{"formula": "MnFe2Al4", "sg": "R-3m", "xc": "HISS", "magnetization M [Bohr magnetons per atom]": 1.0}
{"formula": "SrBr2", "sg": "P63/mmc", "xc": "SevenNet-l3i5 (machine-learned potential)", "volume per atom [Å³/atom]": 31, "experimental value": "SrBr2 (P4/n): volume = 32.22 Å³/atom (diffraction)"}
{"formula": "SnS", "sg": "Imm2", "xc": "r2SCAN+rVV10", "volume per atom [Å³/atom]": 27, "experimental value": "SnS (Pnma): volume = 24.31 Å³/atom (diffraction)"}
{"formula": "HfMoZr4N6", "sg": "Pm", "case": "+2.4% uniaxial deformation along [001]", "xc": "DFT (PBEsol)", "N(E) within ~0.4 eV of EF [states/eV per atom]": 0.337, "strain energy per atom [meV/atom]": 6.352, "uniaxial stress (+ tensile, − compressive) [GPa]": 7.462}
{"formula": "Cu2MgSiSSe3", "sg": "Cm", "xc": "LC-ωPBE", "theoretical E_gap [eV]": 7.0}
{"formula": "HfSiO4", "sg": "P-4m2", "xc": "SevenNet-l3i5 (machine-learned potential)", "volume per atom [Å³/atom]": 10, "experimental value": "HfSiO4 (I41/amd): volume = 10.73 Å³/atom (diffraction)"}
{"formula": "SrVSbO6", "sg": "P-1", "case": "ordered P-1 structure with 67% unlike-atom pairs", "xc": "revTPSS", "remark": "doubtful", "average electron effective mass [m_0]": 3.21}
{"formula": "Fe2CoPd9", "sg": "P4/mmm", "xc": "EAM (force field)", "volume per atom [Å³/atom]": 14}